Calculations on HfZrTiN3 in P3m1 with PBEsol yield a mean atomic volume of 10.8 Å3/atom.

With PBEsol, we obtain for orthorhombic Tl6SiGeF14 in Cmmm, no. 65 (at 4.5 GPa) a mean atomic volume of 15.1 Å3/atom.

Calculations on RuSe2 in Pa-3 with PET-OMat-S (machine-learned potential) yield a mean atomic volume of 18.0 Å3/atom. In the lab, RuSe2 (Pa-3) shows a volume of 17.41 Å³/atom (diffraction).

With PBE, we obtain for tetragonal LaAlS3 in I-4m2, no. 119 a mean atomic volume of 26.3 Å3/atom.

With PBEsol, we obtain for rhombohedral Ta4Nb3C7 in R-3m, no. 166 (+1.5% biaxial strain in the (0001) plane) a mean atomic volume of 11.2 Å3/atom.

With MACE-MPA-0+D3(BJ) (machine-learned potential), we obtain for monoclinic SiO2 in C2, no. 5 (-3% uniaxial strain along [010]) a mean atomic volume of 17.0 Å3/atom. When unstrained SiO2 (P3121) is measured, the volume is 12.56 Å³/atom (diffraction).

With MACE-MPA-0 (machine-learned potential), we obtain for cubic CsPbBr3 in Pm-3m, no. 221 (+0.8% uniaxial strain along [111]) a mean atomic volume of 43.5 Å3/atom. In experiments on unstrained CsPbBr3 (Pm-3m), the volume is 40.45 Å³/atom (diffraction).

With MACE-MPA-0 (machine-learned potential), we obtain for Sr3Ru2O7 in I4/mmm (+2% uniaxial strain along [100]) a mean atomic volume of 13.6 Å3/atom. When unstrained Sr3Ru2O7 (I4/mmm) is measured, the volume is 12.96 Å³/atom (diffraction).

Calculations on MnP-type CrP with r2SCAN yield a mean atomic volume of 12.0 Å3/atom. As measured, it has a volume of 12.47 Å³/atom (diffraction).

Calculations on tetragonal NbRu2Co in P4/mmm, no. 123 with PBE yield a mean atomic volume of 14.0 Å3/atom.

Calculations on GeSiO4 in P21/c (-2.4% biaxial strain in the (010) plane) with rigid-ion Morse (force field) yield a mean atomic volume of 8.6 Å3/atom.

With PBE+D3(BJ), we obtain for orthorhombic HfGe2TiO8 in Pmm2, no. 25 (+3% uniaxial strain along [010]) a mean atomic volume of 11.4 Å3/atom.

Calculations on monoclinic Ti3Ni3Al2 in Pm, no. 6 (+2% uniaxial strain along [001]) with MEAM (force field) yield a mean atomic volume of 14.0 Å3/atom.

Calculations on calcite-type CoCO3 (spins ferromagnetic) with LDA yield a mean atomic volume of 8.5 Å3/atom. Experiment gives CoCO3 (R-3c) a volume of 9.39 Å³/atom (diffraction).

Calculations on rhombohedral GaAlSb2 in R3m, no. 160 with PBE yield a mean atomic volume of 30.1 Å3/atom.

With spline MEAM (force field), we obtain for hexagonal diamond Si (+1.2% biaxial strain in the (0001) plane) a mean atomic volume of 20.4 Å3/atom. Experimentally, unstrained Si (Fd-3m) has a volume of 20.02 Å³/atom (300 K, diffraction).

With LDA, we obtain for hexagonal CdIn2GeO6 in P-6m2, no. 187 (at 5 GPa) a mean atomic volume of 12.3 Å3/atom.

With SevenNet-0 (machine-learned potential), we obtain for orthorhombic CrMnO4 in Cmmm, no. 65 a mean atomic volume of 9.9 Å3/atom. Measurements on CrMnO4 (Cmcm) find a volume of 12.84 Å³/atom (298 K, diffraction).

With SCAN, we obtain for zinc-blende WC a mean atomic volume of 12.6 Å3/atom. As measured, WC (P-6m2) has a volume of 10.38 Å³/atom (300 K, diffraction).

Calculations on trigonal SrCu2Sb2 in P-3m1, no. 164 with PBE yield a mean atomic volume of 25.2 Å3/atom.

Calculations on ZrSiO4 in Cmmm with r2SCAN yield a mean atomic volume of 10.3 Å3/atom. As measured, ZrSiO4 (I41/amd) has a volume of 10.94 Å³/atom (diffraction).

With PET-MAD-S 1.6 (machine-learned potential), we obtain for rhombohedral Hf2Ti3C5 in R-3m, no. 166 a mean atomic volume of 11.2 Å3/atom.

With LDA, we obtain for ZnPb3 in P63/mmc a mean atomic volume of 26.1 Å3/atom.

With PET-OMAD-S (machine-learned potential), we obtain for CsRbW4S12 in F-43m a mean atomic volume of 26.7 Å3/atom.